Simulation summary

## SnO<sub>2</sub> [I-42d]
DFT (PBEsol) results
elastic stiffness c33: 13.07 GPa
elastic stiffness c44: 4.85 GPa
Poisson's ratio (Hill): 0.311
longitudinal wave velocity of the polycrystalline aggregate: 2.355 km/s
shear sound speed (polycrystalline): 1.232 km/s
Debye temperature derived from elastic moduli: 146.3 K
measured: SnO2 (P42/mnm): Poisson's ratio = 0.29 (298 K), longitudinal speed of sound = 7.05 km/s, transverse speed of sound = 3.81 km/s; SnO2 (rutile, P42/mnm): Debye temperature = 563 K

## Sc<sub>3</sub>Ag<sub>2</sub>In [P4/mmm]
r2SCAN meta-GGA results
atomic volume: 20.8 Å³/atom

## SrAuBi [P6<sub>3</sub>/mmc]
HSE06 hybrid DFT results
enthalpy of formation: -0.82 eV per atom

## Si<sub>3</sub>H<sub>12</sub>AlN [R3m]
DFT-LDA results
remark: doubtful: it includes the strain energy of another functional's geometry
enthalpy of formation: -0.20 eV per atom

## Sn<sub>3</sub>Ge<sub>6</sub>Si<sub>5</sub> [R3m]
r2SCAN meta-GGA results
atomic volume: 24.2 Å³/atom

## NaAs<sub>3</sub>O<sub>4</sub>I<sub>2</sub> [Amm2], under an applied pressure of 8 GPa
MACE-MPA-0 (machine-learned potential) results
atomic volume: 16.0 Å³/atom

## CePt<sub>2</sub>Zn<sub>3</sub> [P6/mmm]
PBEsol+SOC results
total magnetic moment per atom: 0.05 μB per atom

## Hf<sub>3</sub>Ga<sub>2</sub> [P4/mbm], biaxially strained by +2% in the (001) plane
r2SCAN+SOC results
atomic volume: 19.1 Å³/atom